{"compound": "Nb7Co6", "space_group": "R-3m", "method": "PBEsol", "mass density [g/cc]": 9.289, "average nearest-neighbor distance ⟨d_NN⟩ [Å]": 2.514, "lattice parameter a [Å]": 4.914, "cell parameter along the c axis [Å]": 25.75, "average Co-site bond length (12 nearest neighbors) [Å]": 2.638}
{"compound": "rock-salt SnS", "space_group": "Fm-3m", "method": "r2SCAN", "mass density [g/cc]": 5.132, "average nearest-neighbor distance ⟨d_NN⟩ [Å]": 2.900, "lattice parameter a [Å]": 5.800, "average S-site bond length (6 nearest neighbors) [Å]": 2.900, "measured": "a = 5.8 Å (NaCl type, 298 K); SnS (herzenbergite, Pnma): density = 5.16 g/cm³ (measured specific gravity)"}
{"compound": "InBiS2Te", "space_group": "Imm2, No. 44", "system": "at p = 4 GPa", "method": "PBE", "mass density [g/cc]": 6.225, "average nearest-neighbor distance ⟨d_NN⟩ [Å]": 2.625, "minimum distance from S to its nearest neighbors [Å]": 2.513, "maximum first-shell S–neighbour separation r_max [Å]": 2.620, "volume change [%]": -29.92}
{"compound": "PbCO3", "space_group": "R3m", "method": "PBE", "mass density [g/cc]": 6.364, "average nearest-neighbor distance ⟨d_NN⟩ [Å]": 1.553, "lattice parameter a [Å]": 5.246, "cell parameter along the c axis [Å]": 8.776, "average Pb-site bond length (9 nearest neighbors) [Å]": 2.739, "measured": "PbCO3 (cerussite, Pnma): density = 6.582 g/cm³ (X-ray density)"}
{"compound": "W2ZrHfS8", "space_group": "C2/m, No. 12", "method": "r2SCAN", "mass density [g/cc]": 6.068, "average nearest-neighbor distance ⟨d_NN⟩ [Å]": 2.451, "lattice parameter a [Å]": 12.30, "cell length b [Å]": 6.715, "cell parameter along the c axis [Å]": 7.354, "conventional unit-cell parameter β [deg]": 126.4}
{"compound": "Bi2AlGa", "space_group": "P3m1, No. 156", "method": "r2SCAN", "mass density [g/cc]": 6.642, "average nearest-neighbor distance ⟨d_NN⟩ [Å]": 2.751, "lattice parameter a [Å]": 4.483, "cell parameter along the c axis [Å]": 7.392, "average Bi-site bond length (4 nearest neighbors) [Å]": 2.754}
{"compound": "AlScCu2O4", "space_group": "P-3m1, No. 164", "method": "PBE", "mass density [g/cc]": 4.668, "average nearest-neighbor distance ⟨d_NN⟩ [Å]": 1.905, "lattice parameter a [Å]": 3.065, "cell parameter along the c axis [Å]": 11.50, "average Sc-site bond length (6 nearest neighbors) [Å]": 2.084}
{"compound": "WC-type molybdenum mononitride", "space_group": "P-6m2, No. 187", "method": "PBEsol", "mass density [g/cc]": 9.239, "average nearest-neighbor distance ⟨d_NN⟩ [Å]": 2.165, "lattice parameter a [Å]": 2.843, "cell parameter along the c axis [Å]": 2.824, "average Mo-site bond length (6 nearest neighbors) [Å]": 2.165, "measured": "a = 2.87, c = 2.81 Å (Bh); MoN (hexagonal): density = 9.2 g/cm³ (298 K)"}
{"compound": "cubic perovskite strontium cobaltate", "system": "alternating spin-up and spin-down (111) planes", "method": "PBE", "mass density [g/cc]": 5.656, "average nearest-neighbor distance ⟨d_NN⟩ [Å]": 2.085, "measured": "SrCoO3 (perovskite, Pm-3m): density = 5.605 g/cm³ (from unit-cell volume)"}
{"compound": "pyrite-type NiAs2", "space_group": "Pa-3", "method": "PBE", "mass density [g/cc]": 7.111, "average nearest-neighbor distance ⟨d_NN⟩ [Å]": 2.407, "lattice parameter a [Å]": 5.797, "average Ni-site bond length (6 nearest neighbors) [Å]": 2.407, "measured": "density = 7.24 g/cm³ (pyrite, 298 K), a = 5.77 Å (diffraction)"}
{"compound": "Cu2CdZnO4", "space_group": "Cm", "method": "PBE", "mass density [g/cc]": 5.867, "average nearest-neighbor distance ⟨d_NN⟩ [Å]": 1.995, "lattice parameter a [Å]": 12.18, "cell length b [Å]": 3.335, "cell parameter along the c axis [Å]": 5.713, "conventional unit-cell parameter β [deg]": 115.9}
{"compound": "tungsten(VI) sulfide (WS3)", "space_group": "Cmce, No. 64", "method": "PBEsol", "mass density [g/cc]": 4.747, "average nearest-neighbor distance ⟨d_NN⟩ [Å]": 2.202, "lattice parameter a [Å]": 8.216, "cell length b [Å]": 11.71, "cell parameter along the c axis [Å]": 8.143, "avg. 1NN shell distance (S site) [Å]": 2.515}